Computed values

Q: What does DFT (LDA) give for TiWN [Cm]?
A: The lattice parameter a is 5.060 Å, the length of lattice vector b is 8.777 Å, the cell parameter along the c axis is 4.726 Å and the conventional-cell β is 90.22 deg.

Task: estimate the DFT (PBE) result for Cu3Au-type TaIr3.
Answer: lattice parameter a 3.923 Å, volumetric mass density 20.84 g cm⁻³, mean distance to the closest neighbouring atom 2.774 Å and shortest interatomic distance 2.774 Å
Experimentally, it has a = 3.886 Å (diffraction) and a density of 20.6 g/cm³ (approximate).

Q: What does PBE+D3(BJ) give for ScNbN2Br2 [Pmm2]?
A: The lattice parameter a is 3.498 Å, the length of lattice vector b is 4.008 Å, the cell parameter along the c axis is 8.501 Å, the volumetric mass density is 4.538 g cm⁻³, the mean distance to the closest neighbouring atom is 2.260 Å and the mean interlayer distance is 8.501 Å.

Q: What does DFT (PBE) give for N substituting for C (N_C) in Al2CS [R3m] (biaxially strained by -3.6% in the ordered crystal's own (0001) plane, 1 out of 7)?
A: The lattice parameter a is 3.332 Å, the cell parameter along the c axis is 18.37 Å, the ⟨d⟩ from the doped site to its 4 NNs is 1.945 Å and the atomic volume change ΔΩ/Ω0 is -0.746 %.

Task: estimate the DFT (r2SCAN) result for As substituting for S (12-fold site) in PbCl2-type ThS2 [Pnma] (1 in 16).
Answer: lattice parameter a 7.298 Å, length of lattice vector b 4.302 Å, cell parameter along the c axis 8.726 Å, ⟨d⟩ from the doped site to its 12 NNs 3.226 Å and atomic volume change ΔΩ/Ω0 0.848 %

Q: What does PBE+D3(BJ) give for S substituting for Br (S_Br) (1-fold site) in TiBr4 (titanium tetrabromide) [C2/c] (6.25% S doping)?
A: The lattice parameter a is 11.96 Å, the length of lattice vector b is 7.608 Å, the cell parameter along the c axis is 6.316 Å, the average distance from the dopant site to its nearest neighbor is 2.193 Å and the atomic volume change ΔΩ/Ω0 is -1.220 %.

Q: What does DFT (PBEsol) give for Si substituting for Ga (Si_Ga) in Zr2Ga [I4/mcm] (1 out of 8)?
A: The lattice parameter a is 6.605 Å, the cell parameter along the c axis is 5.396 Å, the ⟨d⟩ from the doped site to its 10 NNs is 2.789 Å and the atomic volume change ΔΩ/Ω0 is -0.579 %.

Q: What does DFT (PBE) give for SnGeSi4 [Imm2]?
A: The lattice parameter a is 4.034 Å, the length of lattice vector b is 4.039 Å, the cell parameter along the c axis is 17.17 Å, the volumetric mass density is 3.606 g cm⁻³, the mean distance to the closest neighbouring atom is 2.446 Å and the minimum pair distance r_min (H atoms omitted) is 2.405 Å.

Q: What does DFT (PBEsol) give for SnCd2Se2Te [P-3m1]?
A: The lattice parameter a is 4.170 Å, the cell parameter along the c axis is 10.02 Å, the volumetric mass density is 6.922 g cm⁻³, the mean distance to the closest neighbouring atom is 2.895 Å and the shortest interatomic distance is 2.859 Å.

Q: What does DFT (PBEsol) give for Hf3ZrO8 [P-42m]?
A: The lattice parameter a is 5.036 Å and the cell parameter along the c axis is 5.142 Å.

Q: What does DFT (PBEsol) give for Sb substituting for Sn in Heusler Ni2MnSn [Fm-3m] (12.5% Sb)?
A: The lattice parameter a is 5.963 Å, the ⟨d⟩ from the doped site to its 8 NNs is 2.557 Å and the atomic volume change ΔΩ/Ω0 is 0.067 %.

Q: What does DFT (r2SCAN) give for Si substituting for Sb (Si_Sb) in In3As2Sb [P3m1] (1 out of 4)?
A: The lattice parameter a is 4.378 Å, the cell parameter along the c axis is 10.83 Å, the ⟨d⟩ from the doped site to its 4 NNs is 2.579 Å and the atomic volume change ΔΩ/Ω0 is -2.456 %.

Task: estimate the DFT (PBE) result for a nanosheet of ZnTiO2Cl2.
Answer: lattice parameter a 3.368 Å, length of lattice vector b 3.737 Å and thickness excluding van der Waals radii 5.420 Å

Q: What does DFT (PBE) give for ZnCr2S4 (zinc thiochromite) [I41/amd]?
A: The lattice parameter a is 7.097 Å and the cell parameter along the c axis is 10.03 Å.
When it is measured, a = 7.061, c = 9.971 Å (tetragonally distorted spinel, 9 K, synchrotron X-ray powder diffraction).

Task: estimate the DFT (PBE) result for Pb substituting for Al (Pb_Al) (4-fold site) in CaInAl2As [P3m1] (1 out of 12).
Answer: lattice parameter a 4.435 Å, cell parameter along the c axis 7.400 Å, ⟨d⟩ from the doped site to its 4 NNs 2.934 Å and atomic volume change ΔΩ/Ω0 2.587 %

Task: estimate the DFT (PBEsol) result for a (110) surface slab of PdZnAl (thickness: approx. 8 Å).
Answer: lattice parameter a 4.147 Å, length of lattice vector b 5.864 Å, mean distance to the closest neighbouring atom 2.489 Å and thickness excluding van der Waals radii 7.209 Å